Calculated properties

Compound; Symmetry; System; Method; Remark; Result; lab value
CuAu-ordered InGaP₂; -; -1.5% biaxial strain in the (001) plane; PET-OMat-S (machine-learned potential); -; "strain energy per atom 3.352 meV atom⁻¹; mean in-plane stress σ∥ (positive = tensile) -1.579 GPa"; -
C15 MgZn2; Fd-3m; -; optB88-vdW; -; total DOS at the Fermi energy 0.253 states/eV per atom; -
Ag₃BO₃; R32, No. 155; -; DFT-LDA; doubtful: the average over energy may be far from the value at the Fermi level itself, and can even change the other way; electronic density of states near the Fermi level (within about 0.2 eV) 0.230 states/eV per atom; -
Ag₂GaAlO₄; C2/m, No. 12; on the lattice of Na2GaAlO4; HSE06@PBE; -; theoretical bandgap energy 1.9 eV; -
W₂Mo₂BP; P2₁, No. 4; -; optB86b-vdW; doubtful: it includes the strain energy of another functional's geometry; ΔEf -0.1 eV per atom; -
TiNiAl₂; P3m1, No. 156; -; DFT (PBE); -; "direction-averaged Drude plasma frequency 1.555 eV; ħω_p,ab 1.522 eV; ⟨ρλ⟩ (orientational average) 38.69 10⁻¹⁶ Ω m²; product of resistivity and electron mean free path in the ab plane 41.77 10⁻¹⁶ Ω m²; ρ0λ along c 33.72 10⁻¹⁶ Ω m²"; -
Ta₂N; P-31m, No. 162; -; PW91; -; electronic density of states near the Fermi level (within about 0.2 eV) 0.348 states/eV per atom; -
Hf₂Ti₅N₇; C2/m, No. 12; C2/m order with 52% unlike pairs; r2SCAN+rVV10; -; electronic density of states near the Fermi level (within about 0.4 eV) 0.412 states/eV per atom; -
WMoN2; P3m1; -; DFT (PBE); -; "lattice constant a 2.939 Å; lattice constant c 6.356 Å; ρ_calc 10.75 g/cm^3; nearest-neighbor distance averaged over all atoms 1.994 Å; minimum distance from W to its nearest neighbors 1.986 Å; distance from tungsten to the furthest atom in its first coordination sphere 2.079 Å"; -
InGa₃S₄; P3m1, No. 156; on the lattice of InGa3Se4; PBE+D3(BJ); -; conduction-band effective mass 0.17 m0; -
zinc-blende HgSe; F-43m; +4.5% biaxial strain in the (001) plane; DFT (PBEsol); -; "ρ_calc 7.881 g/cm^3; nearest-neighbor distance averaged over all atoms 2.682 Å; minimum distance from Se to its nearest neighbors 2.682 Å; distance from selenium to the furthest atom in its first coordination sphere 2.682 Å; strain component in the direction normal to (001) -7.052 %"; unstrained HgSe (F-43m): density 8.245 g/cm³ (298 K)
InOCl; -; sheet; DFT (PBE); -; VBM depth below vacuum 7.7 eV; -
Bi2FeAlSe6; R3; -; rSCAN; -; maximum spin magnetic moment on a single atom 3.667 Bohr magnetons; -
BaCaTi2O6; P4/mmm; +0.5% uniaxial strain along [110]; DFT (r2SCAN); -; avg. transverse strain εT -0.116 %; -
tetragonal WO₃; P4/nmm, No. 129; -2% biaxial strain in the (001) plane; DFT (r2SCAN); -; volume per atom 14 Å^3/atom; unstrained WO3 (P4/nmm): volume 13.83 Å³/atom (diffraction)
Zr₃Si₃N₈; R3, No. 146; +1% uniaxial strain along [0001], other dimensions held; DFT (PBE); -; "mh* (harmonic average over directions) 2.103 m0; strain energy per atom 1.286 meV atom⁻¹; σ_uniaxial (tensile > 0) 3.530 GPa"; -